Calculations on tetragonal TlLi₂PO₄ [No. 121] (-1% uniaxial strain along [100]) with PBEsol yield an atomic volume of 12.3 Å³/atom. Calculations on tetragonal CuZr₄Hf [No. 123] with PET-MAD-S 1.6 (machine-learned potential) yield an atomic volume of 21.2 Å³/atom. Calculations on tetragonal AlAuTi [No. 107] with r2SCAN yield an atomic volume of 16.2 Å³/atom. With rVV10, we obtain for cubic AgPd₂Sb [No. 225] an atomic volume of 18.0 Å³/atom. With r²SCAN+D3(BJ), we obtain for orthorhombic VSc₃O₄Br₄ [No. 42] an atomic volume of 19.6 Å³/atom. Calculations on rhombohedral zinc cyanamide [No. 166] with PBEsol yield an atomic volume of 10.5 Å³/atom. Measurements on ZnCN2 (I-42d) find a volume of 13.16 Å³/atom (293 K, diffraction). Calculations on orthorhombic Ga₂HfIn₃Pd₆ [No. 65] with SevenNet-0 (machine-learned potential) yield an atomic volume of 17.1 Å³/atom. With PBEsol, we obtain for cubic KCsGeCl₆ [No. 216] an atomic volume of 27.5 Å³/atom.